DFT results

Q: What does DFT (r2SCAN) give for Ga2AsSb in P3m1 (+2.4% uniaxial strain along [11-20], other dimensions held) (remark: without LO-TO splitting)?
A: The top optical phonon is 251 cm⁻¹.

Task: estimate the DFT (PBEsol) result for CO2 (carbon dioxide) in #119 (remark: without LO-TO splitting).
Answer: top optical phonon 1225 cm⁻¹
Measurements on CO2 (alpha-CO2 (cubic), Pa-3) find a highest zone-centre phonon of 2344 cm⁻¹ (film, 65 K, infrared transmission spectroscopy).

Q: What does PET-OMat-S (machine-learned potential) give for VRuSi in #107 (remark: without LO-TO splitting)?
A: The top optical phonon is 375 cm⁻¹.

Q: What does MACE-MPA-0 (machine-learned potential) give for ZrTaMo2 in Fm-3m (remark: without LO-TO splitting)?
A: The top optical phonon is 185 cm⁻¹.

Task: estimate the DFT (PBEsol) result for CdZn3Se2Te2 in Pm (-2.4% biaxial strain in the (010) plane) (remark: without LO-TO splitting).
Answer: top optical phonon 224 cm⁻¹

Task: estimate the SG4 result for Ti3SiC in #221 (remark: without LO-TO splitting).
Answer: top optical phonon 728 cm⁻¹

Q: What does PET-OMat-S (machine-learned potential) give for Co2HfSi2 in #139 (+2% biaxial strain in the (110) plane, other dimensions held) (remark: without LO-TO splitting)?
A: The top optical phonon is 471 cm⁻¹.

Q: What does DFT (r2SCAN) give for ScCuS2 in P-421m (remark: without LO-TO splitting)?
A: The top optical phonon is 367 cm⁻¹.